Calculated properties

AlB2-type CaGa2 in P6/mmm by AM05 => N(E) within ~0.2 eV of E_F 0.476 states/eV per atom, mean Fermi speed 5.655 10⁵ m/s
tetragonal MoGeSi in I4mm, (001) plane strained biaxially by -3% by r²SCAN+rVV10 => N(E) within ~0.2 eV of E_F 0.122 states/eV per atom
beta-LiAl, (111) plane strained biaxially by -2% by r2SCAN meta-GGA => N(E) within ~0.2 eV of E_F 0.131 states/eV per atom, ΔE vs. the undeformed cell 5.695 meV per atom, ⟨σ_∥⟩ (tension positive) -2.998 GPa
LiSr2CBr in P4/mmm by DFT (PBE) => N(E) within ~0.2 eV of E_F 0.229 states/eV per atom
GaSb in P63/mmc by DFT (PBE) => N(E) within ~0.2 eV of E_F 0.581 states/eV per atom, E − E_WZ 212.9 meV per atom
tetragonal CuI2 in P4/mmm by r2SCAN meta-GGA (remark: doubtful) => N(E) within ~0.2 eV of E_F 0.509 states/eV per atom
trigonal HfTaVN3 in P3m1 by DFT (PBE) => N(E) within ~0.2 eV of E_F 0.601 states/eV per atom
PtCo3Ge2Si2 in Pm by rev-vdW-DF2 (remark: doubtful: the average over energy may be far from the value at the Fermi level itself, and can even change the other way) => N(E) within ~0.2 eV of E_F 0.473 states/eV per atom
Ga3N2Sb in P3m1, +0.75% biaxial strain in the (0001) plane by r²SCAN+rVV10 (remark: doubtful: the k-mesh, or the interpolation on it, may be too coarse) => N(E) within ~0.2 eV of E_F 0.172 states/eV per atom
VReSe4 in P-6m2 by rev-vdW-DF2 => N(E) within ~0.2 eV of E_F 0.886 states/eV per atom, spin polarisation near the Fermi level 11.79 %, maximum atom-resolved spin moment 0.250 μ_B
B2 MgAg in Pm-3m, at 4 GPa by DFT (PBEsol) => N(E) within ~0.2 eV of E_F 0.277 states/eV per atom, mean Fermi speed 12.97 10⁵ m/s, melting point 1342 K [measured: MgAg (Pm-3m) at ambient pressure: melting point = 820 °C, or 1093 K]
trigonal ZrSi4C3Ge2 in P3m1 by rev-vdW-DF2 => N(E) within ~0.2 eV of E_F 0.287 states/eV per atom
rhombohedral SnGe in R-3m, (11-20) plane strained biaxially by -3% by r2SCAN meta-GGA => N(E) within ~0.2 eV of E_F 0.148 states/eV per atom, ΔE vs. the undeformed cell 17.75 meV per atom, ⟨σ_∥⟩ (tension positive) -3.200 GPa
CsCl-type MgPd in Pm-3m by DFT-LDA => N(E) within ~0.2 eV of E_F 0.421 states/eV per atom
hexagonal MnAs in P63/mmc, in the unit cell of MnSb by AM05 => N(E) within ~0.2 eV of E_F 0.550 states/eV per atom, mean Fermi speed 4.629 10⁵ m/s, spin polarisation near the Fermi level 12.01 %, maximum atom-resolved spin moment 3.434 μ_B [measured: unstrained MnAs (P63/mmc): ordered moment = 3.3 μB (for Mn, 4 K, neutron diffraction)]
CaCu5-type LaNi5 by vdW-DF-C09 => N(E) within ~0.2 eV of E_F 1.188 states/eV per atom